Simulation summary

formula & symmetry & method & magnetization M [Bohr magnetons per atom] & experiment \\
\hline
Zn2EuGe2 & I4/mmm & DFT-HSE06 & 1.42 & saturation moment per atom 1.32 μB (powder, in a saturating field, 2 K, magnetization at 5.5 T) \\